crystal	space group	case	functional	remark	result	experimental value
triclinic C6H8Cl6Cu2N4	P-1, no. 2	-0.8% biaxial strain parallel to (001)	r2SCAN+D3(BJ)	not the ground state	largest spin moment on one atom 0.579 μB; energy relative to the unstrained cell 0.217 meV/atom; mean in-plane stress, positive in tension -0.344 GPa	-
calcite-type nickel(II) carbonate	-	uniaxial [1-100] strain of +1%	SCAN	not the ground state	largest spin moment on one atom 1.718 μB	NiCO3 (R-3c): ordered moment 1.9 μB (for Ni, at 4.5 K, by neutron diffraction, on a powder)
monoclinic CuCa2F8	C2/m, no. 12	+3% biaxial strain in (010), no Poisson relaxation	r2SCAN	-	largest spin moment on one atom 0.600 μB; energy relative to the unstrained cell 11.47 meV/atom; mean in-plane stress, positive in tension 5.061 GPa	-
rhombohedral CrCoH6	R-3, no. 148	-	AM05	-	largest spin moment on one atom 2.190 μB	-